DFT results

TlCuZrSeS2 (Cmcm)
functional: DFT (r2SCAN)
effective hole mass parallel to a: 0.27 m0
hole effective mass along [001]: 0.68 m0
hole effective mass along the b axis: 28 m0

monoclinic K2Na2Nd4Nb2O13 (C2/c)
functional: DFT (r2SCAN)
hole effective mass along the b axis: 1.5 m0
hole effective mass along [001]: 14 m0

tetragonal Cs4SiS4 (P42/nmc)
functional: r²SCAN+rVV10
ab-plane hole mass: 2.8 m0
hole effective mass along [001]: 1.8 m0

trigonal BS (P-3m1)
functional: r²SCAN+rVV10
ab-plane hole mass: 1.9 m0
hole effective mass along [001]: 0.26 m0
lab value: BS (R-3m): hole mass = 0.93 m_e (in the basal plane, 295 K, micro-ARPES)

triclinic C7H7NS4W (P-1)
functional: r²SCAN+rVV10
hole mass mh at 16 degrees from [10−1]: 3.9 m0
hole effective mass mh* at 21° from [100]: 11 m0
hole mass 16° off the (010) normal: 22 m0

orthorhombic KPbPdF6 (Imma)
functional: DFT (r2SCAN)
hole effective mass along the b axis: 0.90 m0
hole effective mass along [001]: 5.9 m0
effective hole mass parallel to a: 11 m0

monoclinic Na2ErScTe4 (P2/m)
functional: r²SCAN+rVV10
effective hole mass parallel to a: 0.32 m0
hole effective mass along the b axis: 0.36 m0
effective mass of holes along c*: 2.8 m0

Na(H2)(SH) (Pmc21)
functional: r²SCAN+rVV10
hole effective mass along [001]: 0.96 m0
effective hole mass parallel to a: 1.1 m0

orthorhombic Sb2Se3 (Pnma)
functional: r²SCAN+rVV10
hole effective mass along [001]: 0.54 m0
hole effective mass along the b axis: 0.92 m0
effective hole mass parallel to a: 2.9 m0

monoclinic CsRb3Ag2As2 (Pm)
functional: r²SCAN+rVV10
effective mass of holes at 3° to the bc-plane normal: 2.3 m0
hole mass 3° off the c-axis: 3.7 m0
hole effective mass along the b axis: 5.2 m0

monoclinic BiTeO4 (C2)
functional: DFT (r2SCAN)
effective hole mass parallel to a: 0.73 m0
hole effective mass along the b axis: 2.2 m0
effective mass of holes along c*: 3.9 m0

C16H13NO3 (P-1)
functional: r²SCAN+rVV10
hole mass mh at 16 degrees from [1−11]: 3.4 m0
hole mass mh at 27 degrees from [110]: 5.9 m0
hole mass mh at 29 degrees from [1−1−1]: 6.5 m0